Simulation summary

formula, symmetry, system, expt., functional, remark, result
Sr5Fe2IrO10, I4/mmm, -, -, r2SCAN, -, total magnetic moment per atom 0.14 μ_B/atom
In2Ga4ScAlSe12, P1, "ε_biax = +1.5% in the (010) plane, all other strains zero", -, PBEsol0, -, calculated direct band gap 1.931 eV
WMo2, Fmmm, "+2% [001] uniaxial strain, lateral dimensions fixed", -, PET-OMat-S (machine-learned potential), -, strain energy per atom 8.001 meV per atom; uniaxial tensile stress (negative in compression) 7.861 GPa
Cu2TeS4, -, 2D form, -, HSEsol, "doubtful: the step to a band edge, which was taken from another method's bands, may not hold here", calculated band gap 1.32 eV
ordered W0.5Mo0.5O2, -, 2D form, -, PBEsol, -, electron affinity (EA) 5.38 eV
rock-salt MgS, Fm-3m, -1% uniaxial strain along [001], unstrained MgS (Fm-3m): volume 17.61 Å³/atom (diffraction), RPBE, -, atomic volume 18.2 Å^3/atom
tetragonal perovskite BaTiO3, -, +0.5% (001) biaxial strain, "unstrained BaTiO3 (perovskite, P4mm): band gap 3.3 eV (approximate)", PBEsol+U, -, calculated band gap 2.06 eV
Sn2CO2, I-4m2, -, -, revPBE+D3(BJ), -, atomic volume 14.6 Å^3/atom
InPS4, I-4, +0.75% biaxial strain in the (100) plane, -, r2SCAN, without LO-TO splitting, top zone-centre optical mode 546 cm⁻¹
Mo4S4Se3Te, P3m1, -, -, PET-OMAD-S+D3(BJ) (machine-learned potential), -, Hill shear modulus 46.45 GPa; VRH Young's modulus 115.5 GPa; c11 209.2 GPa; c12 59.73 GPa; c13 25.83 GPa; c33 95.32 GPa
Hf2ZrNbSe8, P-3m1, -, -, PBE+D3(BJ), -, heat of formation -1.19 eV per atom
ZrCo6Ge6, P6/mmm, +2% biaxial strain in the (0001) plane, unstrained ZrCo6Ge6 (P6/mmm): volume 13.32 Å³/atom (diffraction), PET-MAD-S 1.6 (machine-learned potential), -, atomic volume 13.3 Å^3/atom
Sr2HfZrO6, I4/m, -, -, PBE, -, average electron effective mass 0.65 m0
CaMgCo2Al8, Cmmm, -, -, PBEsol, -, calculated band gap 0.00 eV
orthorhombic Sb2Se3, Pnma, -1.5% biaxial strain in the (100) plane, -, rev-vdW-DF2, -, strain energy per atom 3.011 meV per atom; half-trace of the in-plane stress tensor (compression negative) -1.152 GPa
3R-MoS2, R3m, +0.8% axial strain in the [11-20] direction, unstrained MoS2 (R3m): volume 17.61 Å³/atom (diffraction), PBE+D3(BJ), -, atomic volume 17.2 Å^3/atom
Sr4WFe3O12, P4/mmm, -, -, MS2, -, calculated band gap 0.00 eV
Al2SbBr, Cm, -, -, PET-OMAD-S+D3(BJ) (machine-learned potential), -, lowest optical phonon frequency at Γ (imaginary shown as negative) -28.93 cm⁻¹
VSSe, -, "sheet, +1% biaxial strain in its plane", -, PBE, -, work function Φ 5.25 eV
Hf2ZrSe4Te2, C2/m, +4.5% (100) biaxial strain, -, PBE, doubtful, "near-Fermi-level density of states (DOS, window half-width ≈ 0.2 eV) 0.084 states/eV per atom"
Ge2InSb3Se8, C222, -, -, MACE-MPA-0 (machine-learned potential), -, lowest optical phonon frequency at Γ (imaginary shown as negative) -93.66 cm⁻¹
ordered Mg0.5Zn0.5O, Amm2, -, -, PBE, -, heat of formation -2.01 eV per atom
defect chalcopyrite HgGa2S4, I-4, +0.5% biaxial strain in the (001) plane, -, PBEsol, -, strain energy per atom 0.108 meV per atom; half-trace of the in-plane stress tensor (compression negative) 0.236 GPa
ordered Cd0.5Zn0.5Te, P3m1, -, -, PBEsol, -, hole effective mass (harmonic mean over directions) 0.187 m0
ScNbO4, P21/c, -, -, PBEsol, -, average electron effective mass 0.74 m0
Sr3ZnO4, Pm-3m, -, -, r2SCAN, -, calculated band gap 0.44 eV
Ba2BiTaO6, R-3, -, -, LDA, doubtful: it includes the strain energy of another functional's geometry, heat of formation -2.93 eV per atom
LaNbSe4, P-4m2, -, -, PBEsol, -, "near-Fermi-level density of states (DOS, window half-width ≈ 0.2 eV) 0.290 states/eV per atom"
Hg5S4Se, I-4m2, -, -, PBEsol, -, lowest optical phonon frequency at Γ (imaginary shown as negative) 18.70 cm⁻¹
Ta2CSi, R-3m, -, -, PET-MAD-S 1.6 (machine-learned potential), without LO-TO splitting, top zone-centre optical mode 636 cm⁻¹
VHI, P63/mmc, pressurized to 2 GPa, -, LDA, -, "near-Fermi-level density of states (DOS, window half-width ≈ 0.2 eV) 1.173 states/eV per atom; spin polarisation in the vicinity of the Fermi level 100 %; highest spin moment of any atom 2.524 μ_B"
CuAl2B6, C2/m, -, -, PBE, -, "near-Fermi-level density of states (DOS, window half-width ≈ 0.2 eV) 0.182 states/eV per atom"